First-principles data

Compound  Symmetry  Case  Functional  Remark  Result  observed
hexagonal W$_3$AlC$_2$ (tungsten aluminum carbide)  P6$_3$/mmc, hexagonal  ε_[0001] = -2.4%, uniaxial  DFT (PBEsol)  -  a 3.058 Å; c-axis lattice parameter 18.09 Å; crystal density 13.66 g/cm^3; mean distance to the closest neighbouring atom 2.220 Å; shortest center-to-vertex distance in the Al coordination polyhedron 2.763 Å; longest center-to-vertex distance in the Al coordination polyhedron 3.058 Å  -
Ge2Sb2Se5  P-3m1  -  rev-vdW-DF2  -  E$_f$ -0.26 eV atom⁻¹  -
ScAlN2  R-3m  -  DFT (PBE)  -  computed VBM–CBM gap 0.73 eV  -
CsCl-type LaHg  Pm-3m  -  DFT (PBE)  -  DOS within ~0.2 eV of E$_F$ 1.465 states/eV per atom; Fermi velocity averaged over the Fermi surface 3.146 10⁵ m/s  -
trigonal Ge$_2$SbGaTe$_5$  P3m1, trigonal  -  rev-vdW-DF2  -  atomic volume 28.4 A^3/atom  -
Cd4SSe2Te  Pm  -  DFT (PBEsol)  -  Debye temperature from elastic constants 177.7 K  -
tetragonal Hg$_3$S$_2$Se  I$\bar{4}$m2, tetragonal  -  PET-MAD-S 1.6 (machine-learned potential)  without LO-TO splitting  ω$_{max}$(Γ) 239 cm⁻¹  -
orthorhombic intermetallic WCu  Pmma, orthorhombic  -  DFT (PBEsol)  -  DOS within ~0.2 eV of E$_F$ 0.607 states/eV per atom; Fermi velocity averaged over the Fermi surface 4.583 10⁵ m/s; direction-averaged ω$_p$ 5.760 eV; (ρλ)_avg over directions 8.317 10⁻¹⁶ Ω m²  -
cubic intermetallic AuIn$_2$  Fm$\bar{3}$m, cubic  -  SevenNet-l3i5 (machine-learned potential)  -  atomic volume 25.0 A^3/atom  volume 22.91 Å³/atom (diffraction)
trigonal Al$_2$Zr$_4$CN  P$\bar{3}$m1, trigonal  -  DFT (PBE)  -  crystal density 5.449 g/cm^3; mean distance to the closest neighbouring atom 2.463 Å; a 3.293 Å; c-axis lattice parameter 14.44 Å; average distance from the Zr site to its 3 nearest neighbors 2.282 Å  -
CdZn4Se3Te2  R3m  -  Stillinger-Weber (force field)  -  atomic volume 25.8 A^3/atom  -
trigonal Ga$_2$InPAs$_2$  P3m1, trigonal  -  DFT (PBE)  without LO-TO splitting  ω$_{max}$(Γ) 312 cm⁻¹  -
ScBiFe2O6  C2/m  -  DFT (PBEsol)  -  magnetic moment per atom 0.39 Bohr magnetons per atom  -
hexagonal MoReTe$_4$ (molybdenum rhenium telluride)  P$\bar{6}$m2, hexagonal  -  r2SCAN meta-GGA  -  magnetic moment per atom 0.16 Bohr magnetons per atom  -
trigonal CuCdScO$_3$ (copper cadmium scandium oxide)  P3m1, trigonal  at a pressure of 8 GPa  WC  -  computed VBM–CBM gap 0.00 eV  -
monoclinic GaIn$_2$P$_2$As  Cm, monoclinic  -  PET-OMat-S (machine-learned potential)  -  Debye temperature from elastic constants 293.0 K  -
trigonal Hg$_4$SSe$_2$Te  P3m1, trigonal  -  Stillinger-Weber (force field)  -  elastic stiffness constant C$_{44}$ 16.55 GPa; Poisson's ratio (Hill) 0.348; polycrystalline longitudinal elastic wave velocity v$_l$ 3.014 km/s; polycrystalline transverse sound velocity 1.456 km/s; Debye temperature from elastic constants 159.4 K  -
w-indium nitride  -  -  revPBE+D3  -  computed VBM–CBM gap 0.00 eV  band gap 0.7 eV (photoluminescence)
monoclinic Mo$_3$WS$_6$Se$_2$  Cm, monoclinic  -  GFN1-xTB (tight binding)  doubtful: it relaxed to a cell whose proportions differ from the given one's by over 8%  hole effective mass m$_h$* harmonically averaged over directions 0.896 m_0  -
tetragonal BaCaTi$_2$O$_6$ (barium calcium titanium oxide)  P4mm, tetragonal  -  DFT (PBE)  -  atomic volume 13.1 A^3/atom  -
cubic potassium molybdate  Fd$\bar{3}$m, cubic  -  r2SCAN meta-GGA  doubtful  electron effective mass 4.50 m_0  -
tetragonal intermetallic Fe$_2$Co$_3$Pt$_7$Ni$_2$  P4mm, tetragonal  -  SevenNet-0 (machine-learned potential)  -  elastic stiffness constant C$_{44}$ 73.84 GPa; Poisson's ratio (Hill) 0.365; polycrystalline longitudinal elastic wave velocity v$_l$ 4.324 km/s; polycrystalline transverse sound velocity 1.991 km/s; Debye temperature from elastic constants 280.2 K  -
tetragonal Ti$_2$YS$_4$I  P4/mmm, tetragonal  -  DFT (PBE)  -  E$_f$ -1.36 eV atom⁻¹  -
tetragonal W$_2$CoGe$_3$Si$_3$  I4mm, tetragonal  -  DFT (PBEsol)  -  atomic volume 13.6 A^3/atom  -
trigonal SnVS$_2$Se$_2$  P3m1, trigonal  under biaxial strain of +1.6% in the (0001) plane, other dimensions fixed  DFT-LDA  -  DOS within ~0.2 eV of E$_F$ 0.500 states/eV per atom; spin polarisation in the vicinity of the Fermi level 85.29 %; highest spin moment of any atom 1.471 Bohr magnetons  -
cubic Ge$_3$As$_4$  I$\bar{4}$3d, cubic  -0.8% equibiaxial strain in (001)  DFT (PBEsol)  -  crystal density 5.533 g/cm^3; mean distance to the closest neighbouring atom 2.478 Å; shortest center-to-vertex distance in the Ge coordination polyhedron 2.478 Å; longest center-to-vertex distance in the Ge coordination polyhedron 2.483 Å; out-of-plane strain normal to (001) 2.135 %  -
trigonal titanium disulfide  P$\bar{3}$m1, trigonal  -  r2SCAN+rVV10  -  lowest zone-centre optic mode frequency (negative when imaginary) 147.9 cm⁻¹  -
trigonal In$_2$PAs  P3m1, trigonal  -  DFT (PBE)  -  a 4.284 Å; c-axis lattice parameter 14.08 Å; crystal density 4.977 g/cm^3; mean distance to the closest neighbouring atom 2.615 Å  -
zinc-blende ZnS  F$\bar{4}$3m, cubic  ε_[001] = -1.6%, uniaxial  Stillinger-Weber (force field)  without LO-TO splitting  ω$_{max}$(Γ) 476 cm⁻¹  unstrained ZnS (F-43m): highest zone-centre phonon 277.5 cm⁻¹ (16 K, Raman scattering)
tetragonal BaPbTi$_2$O$_6$ (barium lead titanium oxide)  I4mm, tetragonal  -  GLLB-SC  doubtful  electron effective mass 0.90 m_0  -
monoclinic HfZr$_2$TiSi$_4$ (hafnium zirconium titanium silicide)  Pm, monoclinic  ε_[001] = -1%, uniaxial  DFT (PBE)  -  longest center-to-vertex distance in the Hf coordination polyhedron 2.887 Å; mean lateral strain ε$_{lat}$ 0.228 %  -
wurtzite aluminum nitride  P6$_3$mc, hexagonal  ε_[0001] = -1%, uniaxial  DFT (PBEsol)  -  mean lateral strain ε$_{lat}$ 0.215 %  -